Calculated properties

MgLa2SiO6 (R-3, #148) | DFT-HSE06 | lattice parameter along the a axis: 5.390 angstrom | lattice constant c: 13.09 angstrom | density ρ: 6.446 g/cm^3 | average nearest-neighbor distance: 1.953 angstrom | shortest La nearest-neighbour distance: 2.474 angstrom | first-shell La bond distance (max.): 2.921 angstrom
RbMg4Sb3 (P4/mmm, #123), +1% [001] uniaxial strain | DFT-HSE06 | lattice parameter along the a axis: 4.708 angstrom | lattice constant c: 11.43 angstrom | density ρ: 3.593 g/cm^3 | average nearest-neighbor distance: 2.995 angstrom | shortest Sb nearest-neighbour distance: 2.819 angstrom | first-shell Sb bond distance (max.): 2.985 angstrom
Hf4SnS10 (C2/m, #12) | r2SCAN+D3(BJ) | lattice parameter along the a axis: 13.32 angstrom | unit-cell parameter b: 3.625 angstrom | lattice constant c: 13.96 angstrom | density ρ: 5.689 g/cm^3 | average nearest-neighbor distance: 2.526 angstrom | interaxial angle β in the conventional cell: 92.81 °
Zn2Sn2P3Sb (C2, #5) | DFT-r2SCAN | lattice parameter along the a axis: 13.00 angstrom | unit-cell parameter b: 5.811 angstrom | lattice constant c: 5.819 angstrom | density ρ: 4.921 g/cm^3 | average nearest-neighbor distance: 2.449 angstrom | interaxial angle β in the conventional cell: 116.5 °
FeCo10Ni (Pmm2, #25) | DFT-PBEsol | lattice parameter along the a axis: 2.458 angstrom | unit-cell parameter b: 11.98 angstrom | lattice constant c: 4.256 angstrom | density ρ: 9.324 g/cm^3 | average nearest-neighbor distance: 2.434 angstrom | shortest Co nearest-neighbour distance: 2.424 angstrom
CaAg2Ge2 (I4/mmm, #139), under biaxial strain of +1.5% in the (001) plane | DFT-r2SCAN | lattice parameter along the a axis: 4.384 angstrom | lattice constant c: 10.78 angstrom | density ρ: 6.432 g/cm^3 | average nearest-neighbor distance: 2.686 angstrom | shortest Ca nearest-neighbour distance: 3.324 angstrom | first-shell Ca bond distance (max.): 3.473 angstrom [measured: unstrained CaAg2Ge2 (ThCr2Si2 type, I4/mmm): a = 4.33, c = 10.93 Å]
Hf2ZrTiN4 (C2/m, #12) | DFT-r2SCAN | lattice parameter along the a axis: 10.49 angstrom | unit-cell parameter b: 3.170 angstrom | lattice constant c: 5.491 angstrom | density ρ: 10.20 g/cm^3 | average nearest-neighbor distance: 2.204 angstrom | interaxial angle β in the conventional cell: 99.96 °
Ga7N3Sb2As2 (P1) | DFT-r2SCAN | lattice parameter along the a axis: 6.434 angstrom | unit-cell parameter b: 6.463 angstrom | lattice constant c: 6.464 angstrom | density ρ: 5.972 g/cm^3 | average nearest-neighbor distance: 2.174 angstrom
LaCO (C2/m) | DFT-PBEsol | lattice parameter along the a axis: 7.013 angstrom | unit-cell parameter b: 3.966 angstrom | lattice constant c: 7.262 angstrom | density ρ: 5.516 g/cm^3 | average nearest-neighbor distance: 2.008 angstrom | interaxial angle β in the conventional cell: 95.61 °
Sr2TeSe2 (I4/mmm), at 1 GPa | DFT-HSE06 | lattice parameter along the a axis: 4.289 angstrom | lattice constant c: 16.44 angstrom | density ρ: 5.059 g/cm^3 | average nearest-neighbor distance: 2.926 angstrom | shortest Te nearest-neighbour distance: 2.815 angstrom | first-shell Te bond distance (max.): 2.815 angstrom
SnGe (C2/m, #12) | DFT-r2SCAN | lattice parameter along the a axis: 6.208 angstrom | unit-cell parameter b: 5.620 angstrom | lattice constant c: 6.153 angstrom | density ρ: 6.857 g/cm^3 | average nearest-neighbor distance: 2.725 angstrom | interaxial angle β in the conventional cell: 120.3 °
Rb2PbHfSe4 (P-1, #2), P2/m ordering | DFT-r2SCAN | lattice parameter along the a axis: 4.129 angstrom | unit-cell parameter b: 7.510 angstrom | lattice constant c: 8.183 angstrom | density ρ: 5.942 g/cm^3 | average nearest-neighbor distance: 2.926 angstrom
BiGaN2 (P3m1, #156), P = 3 GPa | DFT-r2SCAN | lattice parameter along the a axis: 3.313 angstrom | lattice constant c: 6.507 angstrom | density ρ: 8.234 g/cm^3 | average nearest-neighbor distance: 2.044 angstrom | mean distance d_avg of the 4 nearest atoms from the Bi site: 2.408 angstrom
Co2HfSi2 (I4/mmm, #139) | DFT-r2SCAN | lattice parameter along the a axis: 3.698 angstrom | lattice constant c: 9.554 angstrom | density ρ: 8.960 g/cm^3 | average nearest-neighbor distance: 2.347 angstrom | shortest Co nearest-neighbour distance: 2.218 angstrom | first-shell Co bond distance (max.): 2.218 angstrom
LaPt4CuGa2 (C2/m, #12), under biaxial strain of +0.75% in the (001) plane | DFT-r2SCAN | lattice parameter along the a axis: 7.430 angstrom | unit-cell parameter b: 4.286 angstrom | lattice constant c: 9.175 angstrom | density ρ: 13.25 g/cm^3 | average nearest-neighbor distance: 2.627 angstrom | shortest La nearest-neighbour distance: 3.126 angstrom
La2PdPtGe2N2 (P-4m2, #115) | DFT-r2SCAN | lattice parameter along the a axis: 4.007 angstrom | lattice constant c: 8.782 angstrom | density ρ: 8.865 g/cm^3 | average nearest-neighbor distance: 2.152 angstrom | shortest Ge nearest-neighbour distance: 1.886 angstrom | first-shell Ge bond distance (max.): 1.886 angstrom
Ag3CuS2 (I41/a, #88) | DFT-r2SCAN | lattice parameter along the a axis: 9.201 angstrom | lattice constant c: 10.90 angstrom | density ρ: 6.497 g/cm^3 | average nearest-neighbor distance: 2.334 angstrom | shortest Ag nearest-neighbour distance: 2.432 angstrom | first-shell Ag bond distance (max.): 2.842 angstrom [measured: Ag3CuS2 (jalpaite, I41/amd): density 6.78 g/cm³ (X-ray density)]
NbMoRu2Co2 (Cm), -1.5% biaxial strain in the (001) plane | DFT-r2SCAN | lattice parameter along the a axis: 5.312 angstrom | unit-cell parameter b: 8.397 angstrom | lattice constant c: 7.206 angstrom | density ρ: 10.70 g/cm^3 | average nearest-neighbor distance: 2.559 angstrom | shortest Nb nearest-neighbour distance: 2.561 angstrom
Ba3Fe2PbO9 (P-3m1) | DFT-r2SCAN | lattice parameter along the a axis: 5.729 angstrom | lattice constant c: 7.035 angstrom | density ρ: 7.266 g/cm^3 | average nearest-neighbor distance: 2.138 angstrom
Nb4Al3 (I4/mmm, #139), under biaxial strain of +1.5% in the (001) plane | DFT-r2SCAN | lattice parameter along the a axis: 3.482 angstrom | lattice constant c: 20.43 angstrom | density ρ: 6.066 g/cm^3 | average nearest-neighbor distance: 2.821 angstrom | shortest Nb nearest-neighbour distance: 2.798 angstrom | first-shell Nb bond distance (max.): 3.482 angstrom
SrCu2O3 (Cmmm, #65) | DFT-r2SCAN | lattice parameter along the a axis: 3.927 angstrom | unit-cell parameter b: 11.47 angstrom | lattice constant c: 3.513 angstrom | density ρ: 5.514 g/cm^3 | average nearest-neighbor distance: 2.013 angstrom [measured: a = 3.93 Å (290 K, powder X-ray diffraction, on the paper's own axes)]
LaTeSe2O (P4/nmm, #129) | DFT-r2SCAN | lattice parameter along the a axis: 4.151 angstrom | lattice constant c: 13.88 angstrom | density ρ: 6.116 g/cm^3 | average nearest-neighbor distance: 2.570 angstrom | shortest Se nearest-neighbour distance: 2.552 angstrom | first-shell Se bond distance (max.): 3.222 angstrom
PdZrF6 (R-3, #148), P = 1.5 GPa | DFT-r2SCAN | lattice parameter along the a axis: 5.094 angstrom | lattice constant c: 14.91 angstrom | density ρ: 4.633 g/cm^3 | average nearest-neighbor distance: 2.034 angstrom | shortest Zr nearest-neighbour distance: 2.018 angstrom | first-shell Zr bond distance (max.): 2.018 angstrom
Y3Zn2Ga (P-3m1, #164), under biaxial strain of +0.8% in the (0001) plane | DFT-r2SCAN | lattice parameter along the a axis: 5.082 angstrom | lattice constant c: 6.164 angstrom | density ρ: 5.626 g/cm^3 | average nearest-neighbor distance: 3.029 angstrom | shortest Y nearest-neighbour distance: 3.002 angstrom | first-shell Y bond distance (max.): 3.588 angstrom